{"compound": "Ge₂Si", "space_group": "P1", "method": "v2-sregTM", "calculated width of the largest electronic gap close to EF [eV]": 0.332, "calculated E_gap (HOMO-LUMO) [eV]": 0.332}
{"compound": "CdZn₃STe₃", "space_group": "Pmm2", "system": "Vac_Cd[0] center, 32 atoms/cell", "method": "DFT (PBEsol)", "calculated width of the largest electronic gap close to EF [eV]": 0.594, "calculated E_gap (HOMO-LUMO) [eV]": 0.000}
{"compound": "InAl₄PAs₄", "space_group": "Imm2", "method": "DSH", "calculated width of the largest electronic gap close to EF [eV]": 2.268, "calculated E_gap (HOMO-LUMO) [eV]": 2.268}
{"compound": "GdTaO₄ (gadolinium tantalate)", "space_group": "P2/c", "system": "C_O center (3-fold site), x_C = 6.25%", "method": "HSE06 hybrid DFT", "remark": "doubtful", "calculated width of the largest electronic gap close to EF [eV]": 2.487}
{"compound": "K₂Li₂ThS₄", "space_group": "C2/m", "method": "HSE06 hybrid DFT", "calculated width of the largest electronic gap close to EF [eV]": 3.531, "calculated E_gap (HOMO-LUMO) [eV]": 3.531}
{"compound": "tetragonal lead titanate", "system": "Sn_Pb center, 1 out of 8", "method": "DSH", "calculated width of the largest electronic gap close to EF [eV]": 3.300, "calculated E_gap (HOMO-LUMO) [eV]": 3.300}
{"compound": "Ca₃Gd₄O₉", "space_group": "R3", "method": "DSH", "calculated width of the largest electronic gap close to EF [eV]": 6.378, "calculated E_gap (HOMO-LUMO) [eV]": 6.378, "maximum spin magnetic moment on a single atom [Bohr magnetons]": 6.979}
{"compound": "M'-lutetium tantalate", "system": "Ce_Lu center, 1 out of 4", "method": "HISS", "remark": "doubtful", "calculated width of the largest electronic gap close to EF [eV]": 3.837}
{"compound": "CaFeSbO₅", "space_group": "C2/c", "method": "Hartree-Fock", "calculated width of the largest electronic gap close to EF [eV]": 13.48, "calculated E_gap (HOMO-LUMO) [eV]": 13.48}
{"compound": "WO₃ (tungsten trioxide)", "space_group": "P-42₁m", "system": "Al_W center, 1 out of 8", "method": "DFT (PBEsol)", "calculated width of the largest electronic gap close to EF [eV]": 1.039, "calculated E_gap (HOMO-LUMO) [eV]": 0.000, "expt.": "undoped WO3 (phase not stated): band gap 2.8 eV (indirect, approximate)"}
{"compound": "YGa6AlN8", "space_group": "P-42m", "system": "neutral N vacancy (next to 3 Ga and 1 Y), 32-atom cell", "method": "DFT (PBEsol)", "calculated width of the largest electronic gap close to EF [eV]": 0.948, "calculated E_gap (HOMO-LUMO) [eV]": 0.000}
{"compound": "Mg₂SiO₄ (magnesium orthosilicate)", "space_group": "Fddd", "method": "DFT (PBEsol)", "calculated width of the largest electronic gap close to EF [eV]": 4.077, "calculated E_gap (HOMO-LUMO) [eV]": 4.077, "expt.": "Mg2SiO4 (forsterite, Pnma): band gap 8.4 eV (single crystal)"}
{"compound": "In2Ga2P3As", "space_group": "P3m1", "system": "neutral As-on-P antisite (site 4 of 6), 48-atom cell", "method": "DD-RSH-CAM", "calculated width of the largest electronic gap close to EF [eV]": 0.976, "calculated E_gap (HOMO-LUMO) [eV]": 0.976}
{"compound": "λ-manganese dioxide", "system": "Fᵢ[0] center, 24 atoms/cell", "method": "HSE06 hybrid DFT", "remark": "not the ground state", "calculated width of the largest electronic gap close to EF [eV]": 2.248, "calculated E_gap (HOMO-LUMO) [eV]": 2.248, "total magnetic moment per cell [Bohr magnetons]": 25, "maximum spin magnetic moment on a single atom [Bohr magnetons]": 2.845, "expt.": "undoped MnO2 (phase not stated): band gap 0.25 eV"}
{"compound": "1T-platinum disulfide", "system": "Ti_Pt center, 1 out of 9", "method": "HSE06+D3(BJ)", "calculated width of the largest electronic gap close to EF [eV]": 1.313, "calculated E_gap (HOMO-LUMO) [eV]": 1.313, "expt.": "undoped PtS2 (P-3m1): band gap 0.7 eV (powder, quoted from Hulliger)"}
{"compound": "Li₂LaBiSe₄", "space_group": "P2/m", "method": "HSE12", "calculated width of the largest electronic gap close to EF [eV]": 2.175, "calculated E_gap (HOMO-LUMO) [eV]": 2.175}
{"compound": "Mn₃O₄ (manganese(II,III) oxide)", "space_group": "I4₁/a", "system": "Vac_O[0] center, 28 atoms/cell", "method": "HSE06 hybrid DFT", "calculated width of the largest electronic gap close to EF [eV]": 1.326, "calculated E_gap (HOMO-LUMO) [eV]": 1.326, "total magnetic moment per cell [Bohr magnetons]": 12, "maximum spin magnetic moment on a single atom [Bohr magnetons]": 4.588}
{"compound": "YSc2In3N6", "space_group": "P4/mmm", "method": "DD-PBE0", "calculated width of the largest electronic gap close to EF [eV]": 1.112, "calculated E_gap (HOMO-LUMO) [eV]": 1.112}
{"compound": "YBiO₂F₂", "space_group": "P-4m2", "system": "Oᵢ[0] center, 24 atoms/cell", "method": "mBJ", "calculated width of the largest electronic gap close to EF [eV]": 3.589, "calculated E_gap (HOMO-LUMO) [eV]": 3.589}
{"compound": "Cs₂SrMnBr₆", "space_group": "P-3m1", "method": "PBE0", "calculated width of the largest electronic gap close to EF [eV]": 5.237, "calculated E_gap (HOMO-LUMO) [eV]": 5.237, "maximum spin magnetic moment on a single atom [Bohr magnetons]": 4.565}
{"compound": "full-Heusler ZrFe₂Si", "system": "Pb_Si center, 1 out of 8", "method": "SOGGA11-X", "calculated width of the largest electronic gap close to EF [eV]": 3.887, "calculated E_gap (HOMO-LUMO) [eV]": 3.887}
{"compound": "WMo₃Se₇Te", "space_group": "Pm", "system": "Hᵢ[0] center, 24 atoms/cell", "method": "DFT-LDA", "calculated width of the largest electronic gap close to EF [eV]": 0.527, "calculated E_gap (HOMO-LUMO) [eV]": 0.000}
{"compound": "Ba2Lu2O5", "space_group": "Ima2", "system": "N substituting for O (site 1 of 3), 1 in 20", "method": "DD-r²SCANH", "calculated width of the largest electronic gap close to EF [eV]": 3.445, "calculated E_gap (HOMO-LUMO) [eV]": 3.445, "total magnetic moment per cell [Bohr magnetons]": 1, "maximum spin magnetic moment on a single atom [Bohr magnetons]": 0.772}
{"compound": "Ga₅Al₃As₈", "space_group": "P-4m2", "system": "Te_As center (next to 1 Al and 3 Ga), 1 out of 32", "method": "DFT-LDA", "calculated width of the largest electronic gap close to EF [eV]": 0.710, "calculated E_gap (HOMO-LUMO) [eV]": 0.000}
{"compound": "RbKAuP", "space_group": "Amm2", "system": "C_P center (4-fold site), 1 out of 8", "method": "DFT (PBEsol)", "remark": "doubtful", "calculated width of the largest electronic gap close to EF [eV]": 0.266}
{"compound": "LiBaBO3", "space_group": "P2_1/c, #14", "system": "substitutional Zn impurity at the B site, x_Zn = 12.5%", "method": "HSE06 hybrid DFT", "calculated width of the largest electronic gap close to EF [eV]": 4.489, "calculated E_gap (HOMO-LUMO) [eV]": 1.385, "total magnetic moment per cell [Bohr magnetons]": 1, "maximum spin magnetic moment on a single atom [Bohr magnetons]": 0.413}
{"compound": "CaTi2O4-type magnesium aluminate", "system": "As_O center (next to 4 Al), 1 out of 40", "method": "HSE06 hybrid DFT", "calculated width of the largest electronic gap close to EF [eV]": 2.570, "calculated E_gap (HOMO-LUMO) [eV]": 2.196, "total magnetic moment per cell [Bohr magnetons]": 1, "maximum spin magnetic moment on a single atom [Bohr magnetons]": 0.381}
{"compound": "In₃Al₂P₃Sb₂", "space_group": "Cm", "method": "B1WC", "calculated width of the largest electronic gap close to EF [eV]": 0.417, "calculated E_gap (HOMO-LUMO) [eV]": 0.417}
{"compound": "NbV₂Al", "space_group": "Fm-3m", "method": "r²SCANh", "calculated width of the largest electronic gap close to EF [eV]": 1.321, "calculated E_gap (HOMO-LUMO) [eV]": 1.321, "maximum spin magnetic moment on a single atom [Bohr magnetons]": 2.395}
{"compound": "Ba7F12Cl2", "space_group": "P-6", "system": "Se substituting for Cl (18-fold site), 1 in 4", "method": "N12-SX", "calculated width of the largest electronic gap close to EF [eV]": 4.449, "calculated E_gap (HOMO-LUMO) [eV]": 1.407, "total magnetic moment per cell [Bohr magnetons]": 1, "maximum spin magnetic moment on a single atom [Bohr magnetons]": 0.535}
{"compound": "Cs₃RbCu₂As₂", "space_group": "Pm", "method": "PBEsol+D3(BJ)+U", "calculated width of the largest electronic gap close to EF [eV]": 0.912, "calculated E_gap (HOMO-LUMO) [eV]": 0.912}
{"compound": "K2MgSnTe4", "space_group": "I-42m", "method": "HSEsol", "calculated width of the largest electronic gap close to EF [eV]": 1.690, "calculated E_gap (HOMO-LUMO) [eV]": 1.690}